At the DFT (PBE) level, Ti4Ta3Os7 (space group P4/mmm) shows a volume of 15 Å³ per atom.
According to r2SCAN+rVV10, Tl3WO3F3 (space group R3) has a calculated least direct gap of 3.81 eV.
According to the RPA on formation and cohesion (on PBE's orbitals), Be2BPN4 (space group I-4) has a formation energy by the RPA of -1.11 eV per atom and a cohesive energy by the RPA of 5.43 eV per atom.
According to r2SCAN0, Cs2NaErF6 (space group Fm-3m) has a formation energy of -3.7 eV per atom.
According to G0W0 from r2SCAN, before the exciton, CsScS2 (space group I-42d) has a calculated band gap by G0W0, before the exciton of 4.90 eV.
According to HSE06 hybrid DFT, SrO (space group P3m1) has a calculated band gap of 0.3 eV. Measurements on SrO (Fm-3m) find a band gap of 5.7 eV.
At the r2SCAN+rVV10 level, Tl2HgSb2Te5 (space group Cm) shows a formation energy of -0.2 eV per atom.
According to r2SCAN+U, AgNbO3 (space group R-3) has a volume of 14 Å³ per atom. Experimentally, AgNbO3 (Pbcm) has a volume of 12.15 Å³/atom (292 K, diffraction).
According to DFT (PBE), ErAuGe (space group P63mc) has a volume of 21 Å³ per atom.
According to r2SCAN+rVV10, Rb2TeO4 (space group I4/mmm) has a formation energy of -1.6 eV per atom.
At the r2SCAN+rVV10 level, KMgSb (space group P4/nmm) shows a density of 3.27 g/cm³, an energy above competing phases of -128 meV/atom and a cohesive energy of 2.59 eV/atom.
According to r2SCAN+rVV10, CoNbTe2 (space group Pmna) has a volume of 23 Å³ per atom. When CoNbTe2 (Cmce) is measured, the volume is 22.05 Å³/atom (diffraction).
According to r2SCAN meta-GGA, CuFe2O4 (space group Cm) has an energy above competing phases of 70 meV/atom and a states at Fermi level of 0.11 per eV per atom.
At the HSE06 hybrid DFT level, K2LiRhBr6 (space group P-3m1) shows a calculated least direct gap of 2.90 eV.
At the r2SCAN meta-GGA level, LuNiSi2 (space group Cmcm) shows a formation energy of -0.8 eV per atom.
According to DFT (PBE), LiBaMnO4 (space group P63) has a formation energy of -2.2 eV per atom.
According to r2SCAN+rVV10, CsTl2BiBr6 (space group P21) has a density of 5.48 g/cm³ and a cohesive energy of 2.81 eV/atom.
At the r2SCAN+rVV10 level, Sc2GeF8 (space group Cc) shows a net magnetic moment of 0.0 μB per atom.
According to r2SCAN meta-GGA, Ca4Pd7As6 (space group Im-3m) has a density of 7.22 g/cm³, an energy above competing phases of 47 meV/atom, a cohesive energy of 4.04 eV/atom and a states at Fermi level of 0.68 per eV per atom.
According to HSE06 hybrid DFT, Na2SnBr6 (space group P-31m) has a calculated least direct gap of 2.73 eV.
According to r2SCAN+rVV10, TlAlF4 (space group I4/mcm) has a density of 6.33 g/cm³, an energy above competing phases of -25 meV/atom and a cohesive energy of 4.90 eV/atom. In experiments on TlAlF4 (tetragonal, P4/mmm), the density is 6.09 g/cm³.
At the r2SCAN+rVV10 level, CdTe (space group P4/nmm) (without spin polarization) shows a volume of 31 Å³ per atom. Experimentally, CdTe (F-43m) has a volume of 34.01 Å³/atom (diffraction).
At the r2SCAN meta-GGA level, Li8CeC (space group I4/mmm) shows a density of 1.70 g/cm³, an energy above competing phases of 76 meV/atom, a cohesive energy of 2.41 eV/atom and a states at Fermi level of 0.53 per eV per atom.
At the r2SCAN+rVV10 level, vacancy-ordered double perovskite K2TiCl6 (space group Fm-3m) shows a formation energy of -2.1 eV per atom. In the lab, it shows a formation enthalpy of -1747 kJ/mol.
At the r2SCAN+U level, shcherbinaite (V2O5) shows a net magnetic moment of 0.0 μB per atom.
According to r2SCAN+U, CuFeOF3 (space group C2) has a density of 4.75 g/cm³ and an energy above competing phases of 57 meV/atom.
According to r2SCAN+rVV10, CaV2O6 (space group C2/m) has a net magnetic moment of 0.0 μB per atom.
At the DFT (PBE) level, L10 MnAl shows a density of 5.15 g/cm³, an energy above competing phases of -1 meV/atom, a cohesive energy of 3.91 eV/atom and a states at Fermi level of 0.52 per eV per atom. In experiments on MnAl (τ (L1_0), P4/mmm), the density is 5.2 g/cm³.
According to r2SCAN meta-GGA, Gd2LuPt2 (space group P4/mbm) has a formation energy of -1.1 eV per atom.
At the r2SCAN meta-GGA level, K2ZnTe2 (space group P-4m2) shows a net magnetic moment of 0.0 μB per atom.
At the G0W0 from r2SCAN level, LiPO3 (space group C2/c) shows a calculated excess of the least direct gap over the band gap by G0W0, before the exciton of 0.11 eV.
At the r2SCAN meta-GGA level, Y4MnFe3O12 (space group P21/c) shows a density of 5.70 g/cm³ and an energy above competing phases of 3 meV/atom.